DFT results

## Cr3Si-type Nb3Sb, P = 8 GPa
PET-OMAD-S (machine-learned potential) results
average volume per atom: 17.2 Å³ per atom
lab value: Nb3Sb (Pm-3n) at ambient pressure: volume = 18.24 Å³/atom (diffraction)

## hexagonal Zr2Ag2AlGa in P-6m2, hexagonal
HSE12s results
remark: doubtful: the cell and its end members may not have kept one structure
mixing enthalpy with respect to P-6m2 ZrAgAl and P-6m2 ZrAgGa: 0.257 meV/atom

## tetragonal Mg3Cu2Pb in P4/mmm, tetragonal
DFT-LDA results
bulk modulus K: 64 GPa

## rhombohedral BeHg2ZnTe4 in R3m, rhombohedral, +2.4% isotropic strain within the (10-10) plane
GGA-PBEsol results
remark: without LO-TO splitting
highest optical phonon frequency at Γ: 441 cm^-1